First-principles data

When monoclinic PdC10N2H10I2 (space group C2/m) is calculated with r2SCAN+rVV10, the conduction-band effective mass is 0.94 m_0.

When rhombohedral Y8SiTe3Se3 (space group R-3m) is calculated with r2SCAN+rVV10, the elastic constant C11 is 115 GPa, the elastic constant C12 is 34.8 GPa, the elastic constant C13 is 47.1 GPa, the elastic constant C33 is 100 GPa, the elastic constant C44 is 50.8 GPa and the elastic constant C14 is -18.7 GPa.

We ran r2SCAN on orthorhombic TiIrCu (space group Cmcm) and found that its ε_2 at 3 eV excluding the intraband (Drude) term is 24 and its ε_2 at 5 eV excluding the intraband (Drude) term is 9.7.

When orthorhombic Ca3Ge2Si2 (space group Immm) is calculated with r2SCAN, the volume-specific absorption cross-section σ_abs/V of a small sphere in H₂O (400–700 nm) is 10 μm²/μm³ and the volume-specific absorption cross-section σ_abs/V of a small sphere in H₂O (700–1350 nm) is 13 μm²/μm³.

When monoclinic CsPrSiO4 (space group P21/m) is calculated with r2SCAN, the hole effective mass along the b axis is 7.9 m_0, the hole effective mass at 7° from the a* axis is 11 m_0 and the effective mass of holes at 7° to the c-axis is 29 m_0.

When hexagonal W2MnFe3 (space group P63/mmc) is calculated with r2SCAN, the width of the photon-energy range with hyperbolic dispersion is 0.00 eV and the average interband contribution to Im(ε) in the 800–2500 nm range is 55.

We ran r2SCAN+U on rhombohedral ZnWF6 (space group R-3) and found that its saturation magnetic polarisation J_s is 0.22 T.

We ran HSE06 on monoclinic Ag4MnGe2S7 (space group Cc) and found that its theoretical smallest direct band-gap energy E_g,dir is 2.16 eV.

We ran r2SCAN+U on monoclinic Sr3HfV2O9 (space group C2) and found that its theoretical smallest direct band-gap energy E_g,dir is 0.83 eV and its theoretical fundamental gap including spin–orbit effects is 0.75 eV.

We ran r2SCAN on triclinic ScPSe3S (space group P-1) and found that its r2SCAN band gap without spin-orbit coupling is 1.28 eV.

When tetragonal Zr3Ni4Bi2Sb2 (space group I-42m) is calculated with r2SCAN, the conduction-band effective mass is 0.85 m_0.

When cubic SrTl3 (space group Pm-3m) is calculated with r2SCAN, the unscreened free-electron (Drude) plasma energy is 7.14 eV, the energy of the lowest plasmon mode is 9.94 eV, the −ε_1/ε_2 at 633 nm is 2.9, the fraction of incident sunlight absorbed by an opaque specimen is 15 %, the visible transmittance T_vis at a film thickness of 10 nm is 39 % and the average interband contribution to Im(ε) in the 800–2500 nm range is 34.

When Y8GaGe5 (space group I-4) is calculated with r2SCAN, the Y–Ge nearest-neighbor distance is 2.89 angstrom and the Y–Ga nearest-neighbor distance is 2.92 angstrom.

We ran r2SCAN shifted to the HSE06 gap on cubic Ra2CePdO6 (space group Fm-3m) and found that its refractive index extrapolated to infinite wavelength is 2.43, its high-frequency relative permittivity is 5.92, its refractive index at 589 nm is 2.59, its Abbe coefficient is 11, its direct absorption edge (α = 1 μm⁻¹) is 3.24 eV and its theoretical excess of the optical onset over the energy gap is 0.07 eV.

We ran r2SCAN on tetragonal Co4Ga3Ge (space group P4/mmm) and found that its reflectance (λ = 450 nm) is 43 %, its reflectance (λ = 550 nm) is 46 %, its reflectance (λ = 633 nm) is 47 % and its reflectance (λ = 650 nm) is 47 %.

When tetragonal ThP2S6 (space group P42/m) is calculated with r2SCAN+rVV10, the ΔE(VB1–VB2) is 0.00 eV.

When hexagonal La3CrWO6S3 (space group P63/m) is calculated with r2SCAN, the magnitude of the Cr quadrupole coupling constant is 3.29 MHz, the Cr NQR frequency ν_NQR (highest line) is 1.65 MHz, the V_zz(W) is -48.6 ×10²¹ V/m², the electric field gradient asymmetry η at the tungsten nucleus is 0.00, the V_zz(O) is 3.72 ×10²¹ V/m² and the electric field gradient asymmetry η at the oxygen nucleus is 0.87.

We ran r2SCAN+rVV10 on monoclinic C16H12CoN2O6 (space group P21/c) and found that its V_zz(N) is -7.94 ×10²¹ V/m², its electric field gradient asymmetry η at the nitrogen nucleus is 0.05, its magnitude of the N quadrupole coupling constant is 3.93 MHz, its N NQR frequency ν_NQR (highest line) is 3.00 MHz, its V_zz(Co) is 10.4 ×10²¹ V/m² and its electric field gradient asymmetry η at the cobalt nucleus is 0.72.

We ran r2SCAN shifted to the HSE06 gap on orthorhombic Cs2ThMo3O12 (space group Pnnm) and found that its refractive index extrapolated to infinite wavelength is 1.86, its high-frequency relative permittivity is 3.48, its refractive index at 589 nm is 1.90, its double refraction at long wavelengths is 0.016, its birefringence Δn at 589 nm is 0.017 and its Abbe coefficient is 31.

We ran r2SCAN on hexagonal Hf2Fe3Si (space group P63/mmc) and found that its volume-specific absorption cross-section σ_abs/V of a small sphere in H₂O (400–700 nm) is 12 μm²/μm³ and its volume-specific absorption cross-section σ_abs/V of a small sphere in H₂O (700–1350 nm) is 3.7 μm²/μm³.

We ran r2SCAN on tetragonal Ba2MgAg4Sn3 (space group P-4m2) and found that its width of the photon-energy range with hyperbolic dispersion is 0.00 eV and its average interband contribution to Im(ε) in the 800–2500 nm range is 29.

When tetragonal Ca2Ir3InGa4 (space group P-4m2) is calculated with r2SCAN, the electronic density of states at the Fermi level N(E_F) is 0.40 per eV per atom.

We ran r2SCAN+rVV10 on monoclinic C10H8B2N4F4 (space group C2/m) and found that its N 2p electron count per atom (filled states) is 3.3, its mean energy of the filled nitrogen 2p states measured from the valence band edge is -6.04 eV, its F 2p electron count per atom (filled states) is 5.5 and its mean energy of the filled fluorine 2p states measured from the valence band edge is -5.14 eV.

We ran r2SCAN on cubic gadolinium aluminate and found that its theoretical smallest direct band-gap energy E_g,dir is 3.48 eV. As measured, GdAlO3 (Pnma) has an optical gap of 7.08 eV (host exciton energy).

We ran HSE06 on triclinic Bi3O2(PO4)2 (space group P-1) and found that its theoretical bandgap energy is 0.0 eV.

We ran r2SCAN on cubic ZnTiF6 (zinc hexafluorotitanate) (space group Fm-3m) and found that its bulk modulus B_0 is 96 GPa.

We ran r2SCAN shifted to the HSE06 gap on α-stannous tungstate and found that its a-axis refractive index at 589 nm is 2.63, its refractive index n along [010] at λ = 589 nm is 2.97 and its refractive index n_c at 589 nm is 2.66.

We ran r2SCAN on MgRu4Sn3 (space group I4/mmm) and found that its mean atomic volume is 16 Å^3/atom.

When LaY7O12 (space group C2/c) is calculated with r2SCAN, the conduction-band effective mass is 0.66 m_0.

When orthorhombic AcAg2BS4 (space group I222) is calculated with r2SCAN, the hole effective mass along the b axis is 0.39 m_0, the effective mass of holes in the a direction is 0.44 m_0 and the hole eff. mass (c direction) is 0.73 m_0.

We ran r2SCAN+rVV10 on triclinic CsTe4Se2 (space group P1) and found that its Cs 5p electron count per atom (filled states) is 6.0, its mean energy of the filled cesium 5p states measured from the valence band edge is -8.34 eV, its Te 5s electron count per atom (filled states) is 1.9, its mean energy of the filled tellurium 5s states measured from the valence band edge is -10.97 eV, its Te 5p electron count per atom (filled states) is 4.0 and its mean energy of the filled tellurium 5p states measured from the valence band edge is -2.68 eV.

We ran r2SCAN on Sc2Ni3CuSi4 (space group P-4m2) and found that its Re(ε) at 633 nm is 3.8 and its ε_2 at 633 nm is 11.